Calculations on a neutral Se interstitial in GeBiSbSe4 [R3m] (28-atom cell, from the pure elements) with PET-MAD-S 1.6 (machine-learned potential) (remark: doubtful: it includes the strain energy of another functional's geometry) yield an E_form of 1.51 eV.

Calculations on a free-standing 2D crystal of BiLiBr₄ [No. 12] (1 layer thick) with PBE+D3(BJ) yield a CBM depth below vacuum of 4.44 eV.

With PBEsol, we obtain for L12 Cu₃Pt an average DOS within approximately ±0.4 eV of the Fermi level of 0.430 states/eV per atom.

Calculations on CuInY₂ [No. 123] with r2SCAN yield a mean atomic volume of 24.1 Å^3/atom.

With PBE, we obtain for CoCuAl2 [P4/mmm] a softest optical mode frequency at q = 0 (negative if unstable) of 147.6 cm⁻¹.

With AM05, we obtain for a (111)-oriented film of dimagnesium silicide (around 15 Å in thickness) a CBM depth below vacuum of 2.83 eV.

Calculations on the (11-20) surface of CuGa2SiN4 [P-6m2] (6.4 Å film) with PBE yield a calculated band gap of 0.00 eV.

With rev-vdW-DF2, we obtain for a neutral Mo vacancy defect (site 1 of 2) in ordered MoTaS₃.₅Se₀.₅ [No. 156] (36 atoms/cell) an average DOS within approximately ±0.4 eV of the Fermi level of 0.398 states/eV per atom.

With LDA, we obtain for zinc-blende magnesia a unit-cell edge length a of 4.524 Å, a volumetric mass density of 2.891 g/cm3, a mean NN distance of 1.959 Å and a minimum nearest-neighbour distance of 1.959 Å. In the lab, MgO (Fm-3m) shows a density of 3.581 g/cm³.

With PET-MAD-S 1.6 (machine-learned potential), we obtain for a neutral C vacancy (site 2 of 3) in SnSi4C3Ge2 [P3m1] (30-atom cell, from the pure elements) an E_form of 1.35 eV.

With PBEsol, we obtain for a neutral Ga vacancy defect (site 2 of 3) in ordered In₀.₅Ga₁.₅O₃ [No. 146] (40-atom supercell, referenced to the pure elements) an E_form of 9.14 eV.

Calculations on ordered K₀.₇₅Na₀.₂₅H [No. 221] with PBEsol yield a volumetric mass density of 1.484 g/cm3, a mean NN distance of 2.723 Å, a unit-cell edge length a of 5.446 Å, an average bond length from Na to its 6 closest atoms of 2.723 Å and an average bond length from K to its 6 closest atoms of 2.723 Å.

Calculations on the (010) surface of NiSi [Pmmn] (9.8 Å film) with LDA yield an average DOS within approximately ±0.2 eV of the Fermi level of 0.360 states/eV per atom.

Calculations on the (100) surface of ZrO2 [Pca21] (5.3 Å film) with SevenNet-0 (machine-learned potential) yield a specific surface energy of 0.93 J/m2. When ZrO2 (monoclinic, P21/c) is measured, the mean surface energy is 3.4 J/m² (surface enthalpy, anhydrous surface, averaged over facets, calorimetry on nanoparticles).

Calculations on Te₂As₂S [No. 12] with PBE yield a unit-cell edge length a of 14.79 Å, a b of 3.902 Å, a cell parameter along the c axis of 10.12 Å, a volumetric mass density of 4.987 g/cm3, a mean NN distance of 2.623 Å and a lattice parameter β (conventional cell) of 95.00 degrees.

Calculations on Co₃IrRu [No. 107] with PBE yield a magnetic moment per atom of 0.89 μB/atom.

Calculations on Cd incorporated on the In sublattice in ScInCu₂O₄ [No. 10] (substituted fraction x = 1/4) with PBEsol yield an energy of substitution of 1.71 eV.

With PBEsol+D3(BJ), we obtain for the (11-20) surface of AlIn₂NP₂ [No. 156] (film 7.7 angstroms in thickness) a CBM depth below vacuum of 4.29 eV.

Calculations on Ba6SiGeO10 [I-42m] with PBE yield a mean atomic volume of 18.0 Å^3/atom.

Calculations on the (100) surface of ferroelectric orthorhombic hafnium dioxide (film 7.9 angstroms in thickness) with LDA (remark: doubtful: it includes the strain energy of another functional's geometry) yield a specific surface energy of 1.82 J/m2.

With PW91, we obtain for α-trimanganese tetroxide a highest spin magnetic moment among all atomic sites of 4.155 Bohr magnetons. In the lab, it shows an ordered moment of 4.65 μB (for Mn, the largest, on the Mn²⁺ site, at 4.2 K, by neutron diffraction).

Calculations on a neutral Au-on-Ag antisite defect in AuAgO [No. 67] (24 atoms/cell) with PBE yield a calculated max. energy gap near EF of 0.476 eV and a calculated HOMO-LUMO gap of 0.476 eV.

With r2SCAN, we obtain for the (11-20) surface of rosiaite (lead metaantimonate) (film 5.4 angstroms in thickness) a CBM depth below vacuum of 4.28 eV.

Calculations on a free-standing 2D crystal of ordered W₀.₅Mo₀.₅S₁.₅Te₀.₅ [No. 6] (1 layer thick) with rev-vdW-DF2 yield a formation energy from the elements of -0.69 eV per atom.

With r2SCAN, we obtain for the (11-20) surface of NaSnN [P63mc] (8.3 Å film) a CBM depth below vacuum of 2.81 eV.

With PET-OMAD-S (machine-learned potential), we obtain for ordered Mg₀.₅Zn₀.₅Se₀.₂₅Te₀.₇₅ [No. 6] a formation energy from the elements of -0.64 eV per atom.

Calculations on the (10-10) surface of wurtzite MgTe [P63mc] (15.8 Å film) with PBE (remark: doubtful: it includes the strain energy of another functional's geometry) yield a specific surface energy of 0.29 J/m2.

With PBEsol, we obtain for the (11-20) surface of SiC₃ [No. 160] (film 8.5 angstroms in thickness) a specific surface energy of 2.19 J/m2.

With rSCAN, we obtain for Re7B3 [P63mc] an average DOS within approximately ±0.4 eV of the Fermi level of 0.488 states/eV per atom.

With PBE, we obtain for ordered Ga₂Se₁.₅S₁.₅ [No. 1] a formation energy from the elements of -0.62 eV per atom.

Calculations on a sheet of α-TiCl3 [R-3] (1 layer) with PBE+D3(BJ) yield a cleavage energy Ecl of 0.23 J/m2.

With r2SCAN, we obtain for TeSe₂ [No. 1] (remark: doubtful: it includes the strain energy of another functional's geometry) a mixing enthalpy (reference states: Te and Se, both in space group P3121) of -10.42 meV/atom.